Computed values

Compound	Space group	Case	Method	Calculated lowest direct bandgap [eV]	experiment
Sn2S3Se	P3m1	-3.6% biaxial strain in the (0001) plane	PBE+D3(BJ)	0.983	-
ScGaO3 (scandium gallium oxide)	R3c, No. 161	biaxially strained by +2% in the (0001) plane	PW91	3.238	-
GaS	P63mc	-	HSE06@PBE	2.506	GaS (P63/mmc): smallest direct gap 3.05 eV
cubic CsGeI3	Pm-3m	-	GW (G0W0 from PBE)	1.120	CsGeI3 (R3m): band gap 1.74 eV (300 K, band-edge photoluminescence peak)
ordered Cd0.6Hg0.2Zn0.2Te	Cm, No. 8	-	hybrid DFT (HSE06)	1.325	-
F1 Na2 Te2 Y1	Cmmm, No. 65	-	RPBE	1.424	-
cadmium dichloride (CdCl2)	-	2D slab	hybrid DFT (HSE06)	5.260	-
hafnium(IV) silicate (HfSiO4)	F-43m, No. 216	-	DFT (PBEsol)	4.916	-
cuprite (red copper oxide)	-	biaxially strained by -1.2% in the (111) plane	optB88-vdW	0.475	unstrained Cu2O (Pn-3m): band gap 2.1 eV (direct)
SrCd2As2 (strontium cadmium arsenide)	P-3m1, No. 164	uniaxial strain ∥ [1-100]: +2%	r2SCANh	1.142	-
O3 S1 Sn2	R-3m, No. 166	-	DFT (r2SCAN)	2.371	-
rutile germanium(IV) oxide	-	biaxially strained by +2.25% in the (001) plane	DFT (PBE)	1.084	unstrained GeO2 (rutile, P42/mnm): band gap 4.6 eV